How well do first-principles methods describe Sr2B5O9(OH) (P21/c)?

Volume: measured: 10.74 Å³/atom (293 K, diffraction) | calculated: r2SCAN 10.75 Å³/atom